zinc tin nitride (R3m, no. 160) by GGA-PBE → lattice constant a 3.425 Å, lattice constant c 16.63 Å, density 6.255 g/cm³, mean distance to the nearest neighbour 2.065 Å, shortest distance from N to its first shell of neighbours 2.037 Å, longest distance from N to its first shell of neighbours 2.141 Å
Li2TaNbO6 (R3, no. 146), 5 GPa by GGA-PBE → lattice constant a 5.186 Å, lattice constant c 14.00 Å, density 5.862 g/cm³, mean distance to the nearest neighbour 1.939 Å, shortest distance from Nb to its first shell of neighbours 1.894 Å, longest distance from Nb to its first shell of neighbours 2.123 Å
CsPbSnI5 (Fmmm, no. 69), under uniaxial strain of +1% in the [010] direction by GGA-PBE → lattice constant a 12.94 Å, lattice constant b 13.08 Å, lattice constant c 16.95 Å, density 5.065 g/cm³, mean distance to the nearest neighbour 3.220 Å, shortest distance from Cs to its first shell of neighbours 4.042 Å
Ti2CO (R-3m, no. 166), -1% isotropic strain within the (11-20) plane by GGA-PBEsol → lattice constant a 2.988 Å, lattice constant c 14.87 Å, density 5.320 g/cm³, mean distance to the nearest neighbour 2.093 Å, shortest distance from C to its first shell of neighbours 2.066 Å, longest distance from C to its first shell of neighbours 2.077 Å
Sr3Al2Sn2 (Immm), +3% biaxial strain in the (001) plane by GGA-PBEsol → lattice constant a 4.595 Å, lattice constant b 5.034 Å, lattice constant c 19.54 Å, density 4.073 g/cm³, mean distance to the nearest neighbour 2.996 Å, shortest distance from Sn to its first shell of neighbours 2.747 Å; vs measured: Sr3Al2Sn2 (Immm): a = 4.465, b = 4.944, c = 19.795 Å (diffraction, on the paper's own axes)
BiSbSe3 (Pnma, no. 62) by PBE+D3(BJ) → lattice constant a 11.58 Å, lattice constant b 4.052 Å, lattice constant c 11.46 Å, density 7.013 g/cm³, mean distance to the nearest neighbour 2.742 Å
Sn3Si3N8 (Pm, no. 6), -1.2% isotropic strain within the (010) plane by r²SCAN → lattice constant a 8.103 Å, lattice constant b 3.158 Å, lattice constant c 8.121 Å, density 5.042 g/cm³, mean distance to the nearest neighbour 1.805 Å, shortest distance from N to its first shell of neighbours 1.705 Å
NaCuInS3 (Imm2) by GGA-PBE → lattice constant a 3.706 Å, lattice constant b 4.572 Å, lattice constant c 14.37 Å, density 4.059 g/cm³, mean distance to the nearest neighbour 2.430 Å